DFT results

Ti$_{3}$WO$_{8}$ (space group #12), under biaxial strain of +2% in the (001) plane by r²SCAN → V/N 10.9 Å³/atom
silver gallium ditelluride (AgGaTe$_{2}$) (space group #39) by PBE+D3(BJ) → V/N 30.8 Å³/atom [observed: AgGaTe2 (I-42d): volume = 29.51 Å³/atom (diffraction)]
ordered Cd$_{0.625}$Hg$_{0.125}$Zn$_{0.25}$Se (space group #156), uniaxial strain ∥ [0001]: -1% by GGA-PBE → V/N 28.3 Å³/atom
ordered Be$_{5}$Zn$_{0.5}$Cd$_{0.5}$O$_{6}$ (space group #1), under biaxial strain of +3% in the (010) plane by MACE-MPA-0 (machine-learned potential) → V/N 8.5 Å³/atom